crystal, symmetry, case, method, remark, result, lab value
GaN, -, under biaxial strain of -0.75% in the (0001) plane, PET-OMat-S (machine-learned potential), without LO-TO splitting, maximum zone-center phonon frequency (no LO-TO splitting) 670 cm-1, "unstrained GaN (P63mc): highest zone-centre phonon = 692 cm⁻¹ (300 K, inelastic x-ray scattering)"
Zr2Rh2BiSb, #160, uniaxial strain ∥ [0001]: +1.5%, HSE06@PBE, -, calculated band gap Eg 1.14 eV, -
MnCo4Ni3, P-4m2, -, MACE-MPA-0 (machine-learned potential), -, V/N 11.2 Å3/atom, -
rock-salt LiI, -, -, DFT-PBEsol, -, ρ_calc 4.320 g/cm^3; average distance from each atom to its closest neighbor 2.952 Å; lattice constant a 5.904 Å; average I-site bond length (6 nearest neighbors) 2.952 Å, "density = 4.08 g/cm³ (298 K, Eu-activated), a = 6.01 Å (rock salt)"